Within PET-OMat-S (machine-learned potential), CoRh2O4 (Fd-3m) is found to have a volume of 11 Å³/atom. A sheet of MoO3 was studied in GGA-PBEsol, where its calculated band gap equals 1.8 eV. Within GGA-PBEsol, Mg14SnSb (Amm2, orthorhombic) is found to have a volume of 23 Å³/atom. PdPtCo2O4 (C2/m, monoclinic) (uniaxially strained by +3% along [001]) was studied in GGA-PBE, where its longest distance from Pt to its first shell of neighbours equals 2.001 Å and its mean transverse strain equals -0.686 %. monoclinic Nb6C5 was studied in PET-OMat-S (machine-learned potential), where its volume equals 12 Å³/atom. Measurements on Nb6C5 (C2/m) find a volume of 12.00 Å³/atom (diffraction). Within GGA-PBEsol, La2YAl3O9 (Cmmm, orthorhombic) (+2.4% (001) biaxial strain, out-of-plane dimension fixed) is found to have a hole mass (harmonic mean over directions) of 0.852 m_e, an energy relative to the unstrained cell of 16.90 meV/atom and a mean in-plane stress, positive in tension of 10.56 GPa. SrMn2P2O8 (P-3, trigonal) was studied in PBE+U, where its net moment equals 0.0 μB/atom. LiInI4 (lithium tetraiodoindate) (R-3m, rhombohedral) was studied in MACE-MPA-0 (machine-learned potential) (remark: doubtful: it includes the strain energy of another functional's geometry), where its energy of formation equals -0.7 eV/atom. SrTiO3 (strontium titanium oxide) (P4/mbm, tetragonal) (+1.6% (110) biaxial strain) was studied in B3LYP, where its calculated smallest direct gap equals 3.638 eV. When unstrained SrTiO3 (cubic perovskite) is measured, the smallest direct gap is 3.75 eV (298 K, Gamma-Gamma). SnGeO4 (I-4m2) (+1.2% uniaxial strain along [001]) was studied in GGA-PBE (remark: without LO-TO splitting), where its top optical phonon equals 757 cm-1. Within revTPSS, an ultrathin sheet of WMoO6 (uniaxial Δa/a_0 = +1.5% at fixed transverse dimensions, with a the shortest lattice vector) is found to have a hole mass (harmonic mean over directions) of 1.175 m_e. Within GGA-PBE, Hg2Cd (I4/mmm) is found to have a density of states within about 0.2 eV of the Fermi level of 0.308 states/eV per atom and a mean Fermi velocity of 10.82 10⁵ m/s. Ca2CuO3 (dicalcium cuprate) (Immm, orthorhombic) was studied in MACE-MPA-0 (machine-learned potential), where its energy of formation equals -2.3 eV/atom. Within GGA-PBEsol, MnGeO3 (manganese metagermanate) (R3c, rhombohedral) is found to have a largest spin moment on one atom of 3.966 μB. Experimentally, MnGeO3 (orthopyroxene (enstatite type), Pbca) has an ordered moment of 4.37 μB (for Mn, 1.1 K, first Mn sublattice, neutron diffraction). Within GGA-PBEsol, HfSnO4 (R-3m, rhombohedral) is found to have an energy of formation of -2.6 eV/atom. Mo2Ru3 (R-3m) (-2% biaxial strain in the (10-10) plane) was studied in PW91, where its density of states within about 0.2 eV of the Fermi level equals 1.221 states/eV per atom. Within GGA-PBEsol, monoclinic hafnium dioxide (P21/c, monoclinic) (-1% (010) biaxial strain) is found to have a lattice constant a of 5.048 Å, a lattice constant b of 5.214 Å, a lattice constant c of 5.213 Å, a density of 10.34 g/cm³, a mean distance to the nearest neighbour of 2.068 Å and a shortest distance from O to its first shell of neighbours of 2.037 Å. In experiments on HfO2 (P21/c), a = 5.116, b = 5.172, c = 5.295 Å (on the paper's own axes). In experiments on unstrained HfO2 (monoclinic, baddeleyite type, P21/c), the density is 10.108 g/cm³ (298 K, X-ray density). Within GGA-PBEsol, PbSi2CGe2 (P3m1, trigonal) (remark: doubtful: the cells may differ in a second way, such as a distortion that only some of them made, so their differences needn't come from the stated change) is found to have an energy of formation of 0.3 eV/atom. Within vdW-DF-C09, Sn5C4Ge (R3m, rhombohedral) (remark: doubtful: it includes the strain energy of another functional's geometry) is found to have an energy of formation of 0.8 eV/atom. GdScO3 (gadolinium scandium oxide) (P3m1, trigonal) was studied in GGA-PBEsol, where its energy of formation equals -3.5 eV/atom. BN (boron nitride) (P-6m2, hexagonal) (+3% (0001) biaxial strain) was studied in GFN1-xTB (tight binding), where its energy relative to the unstrained cell equals 51.19 meV/atom and its mean in-plane stress, positive in tension equals 27.64 GPa. B2 cobalt monoaluminide (Pm-3m, cubic) was studied in GGA-PBEsol (remark: without LO-TO splitting), where its top optical phonon equals 341 cm-1. LuNaSSe (I41md, tetragonal) (uniaxial strain ∥ [110]: +1.5%, transverse dimensions constant) was studied in PBE+rVV10L, where its hole mass (harmonic mean over directions) equals 0.521 m_e. Within GGA-PBE, NbSiC2 (P63mc, hexagonal) is found to have a density of states within about 0.2 eV of the Fermi level of 0.429 states/eV per atom.